First-principles data

CuPbBi (space group #216), at 3 GPa
functional: r2SCAN
density of states within about 0.2 eV of the Fermi level: 0.265 states/eV per atom
mean Fermi velocity: 5.573 10⁵ m/s

Ti$_{2}$MoAl (space group #123)
functional: PBEsol
density of states within about 0.2 eV of the Fermi level: 0.658 states/eV per atom
mean Fermi velocity: 3.577 10⁵ m/s
shear modulus (Hill average): 63.86 GPa
Young's modulus (Hill average): 167.2 GPa
elastic constant C11: 245.0 GPa
elastic constant C12: 109.3 GPa

ordered In$_{0.25}$Ga$_{0.75}$P$_{0.25}$Sb$_{0.75}$ (space group #25), on the lattice of InAl3PSb3
functional: r2SCAN+rVV10
theoretical band gap: 0.15 eV

Sc4Ir2Cu (space group R-3m)
functional: PBEsol
resistivity at 300 K: 21.3 μΩ cm

KNa$_{4}$CuO$_{2}$Se (space group #123)
functional: HSE12
theoretical smallest direct gap: 3.290 eV

Sr$_{2}$LaCu (space group #99)
functional: PBEsol
volume: 35.0 Å³ per atom

ordered Mg$_{0.5}$Cd$_{1.5}$Pd (space group #191), on the lattice of MgPd2Zn3
functional: HSE06
lowest optical phonon at the zone centre (negative if imaginary): -102.2 cm⁻¹

FeRh$_{2}$In (space group #123)
functional: TASK
density of states within about 0.2 eV of the Fermi level: 0.569 states/eV per atom
mean Fermi velocity: 3.379 10⁵ m/s
spin polarisation near the Fermi level: -44.79 %
largest spin moment on one atom: 3.602 μB

Ta2Si (space group I4/mcm), +1.5% biaxial strain in the (001) plane
functional: HSE06
density of states within about 0.2 eV of the Fermi level: 0.375 states/eV per atom
energy relative to the unstrained cell: 8.213 meV/atom
mean in-plane stress, positive in tension: 5.962 GPa

Br2Ca3ISb (space group P4/mmm)
functional: r2SCAN+D3(BJ)+SOC
volume: 33.3 Å³ per atom

CuGaSn (space group #129)
functional: HSE06
theoretical band gap: 0.00 eV

HfSn$_{2}$Se$_{6}$ (space group #12)
functional: LDA
density of states within about 0.2 eV of the Fermi level: 0.131 states/eV per atom

TiGeO$_{4}$ (space group #65)
functional: PBEsol
theoretical band gap: 1.25 eV

BrF$_{5}$ (space group #36), at 4.5 GPa
functional: rVV10
lowest optical phonon at the zone centre (negative if imaginary): -68.26 cm⁻¹

LaIrZn (space group P-6m2)
functional: HSEsol
remark: without LO-TO splitting
highest zone-center phonon frequency: 220 cm⁻¹

Ba$_{4}$AsSe$_{2}$I (space group #10)
functional: PET-OMat-S+D3(BJ) (machine-learned potential)
formation energy: -1.78 eV per atom

Hg2Zn4TeSSe4 (space group C2), +3.6% [100]/[010] shear strain
functional: LMBJ
theoretical band gap: 1.50 eV

Mg$_{6}$SSe$_{2}$Te$_{3}$ (space group #6)
functional: r2SCAN
remark: without LO-TO splitting
highest zone-center phonon frequency: 330 cm⁻¹

ordered CoPSe$_{0.75}$S$_{0.25}$ (space group #146)
functional: r2SCAN
hole mass (harmonic mean over directions): 0.440 m_e
highest zone-centre vibration of the computed cell: 437.7 cm⁻¹
energy of mixing from CoPSe and CoPS in the P213 structure: 10.70 meV/atom

ordered Ga$_{0.5}$Al$_{1.5}$NAs (space group #8)
functional: r2SCAN+D3(BJ)
volume: 15.5 Å³ per atom

NiPTe (space group #156)
functional: optB88-vdW
density of states within about 0.4 eV of the Fermi level: 0.459 states/eV per atom

Pt$_{2}$CoAl$_{3}$ (space group #123)
functional: HISS
lowest optical phonon at the zone centre (negative if imaginary): 53.56 cm⁻¹

Sc$_{2}$Ru$_{4}$BCSi$_{2}$ (space group #38)
functional: PBEsol
elastic Debye temperature: 412.5 K

Ti$_{4}$IrPd (space group #123)
functional: r2SCAN
lowest optical phonon at the zone centre (negative if imaginary): 95.61 cm⁻¹

Hf2VCN2 (space group Imm2)
functional: SevenNet-l3i5 (machine-learned potential)
remark: not the ground state
bulk modulus: 238 GPa

moissanite-6H (SiC), +0.5% biaxial strain in the (10-10) plane
functional: r2SCAN+D4
energy relative to the unstrained cell: 0.923 meV/atom
mean in-plane stress, positive in tension: 2.858 GPa

zinc-blende CdSe (space group F-43m), -3% uniaxial strain along [110]
functional: bond-order (force field)
lowest optical phonon at the zone centre (negative if imaginary): 228.9 cm⁻¹

beta-oxalic acid (C$_{2}$H$_{2}$O$_{4}$), at 1 GPa
functional: r2SCAN+D3(BJ)
volume: 8.7 Å³ per atom
observed: C2H2O4 (P21/c) at ambient pressure: volume 9.57 Å³/atom (156 K, diffraction)

CoPd5 (space group P-62m), +1.5% biaxial strain in the (10-10) plane
functional: PBEsol
lattice constant c: 4.494 Å
density: 11.44 g/cm³
mean distance to the nearest neighbour: 2.655 Å
shortest distance from Co to its first shell of neighbours: 2.663 Å
longest distance from Co to its first shell of neighbours: 2.742 Å
strain normal to the (10-10) plane: -1.352 %

BeZn3Hg2S5Se (space group Cm)
functional: HSE06
formation energy: -0.69 eV per atom

BaAu2SiTe3Se (space group Cm), on the lattice of BaAg2SiTe3Se
functional: r2SCAN
density of states within about 0.2 eV of the Fermi level: 0.018 states/eV per atom

Li$_{3}$YAs$_{2}$ (space group #164)
functional: PET-OMAD-S (machine-learned potential)
formation energy: -1.02 eV per atom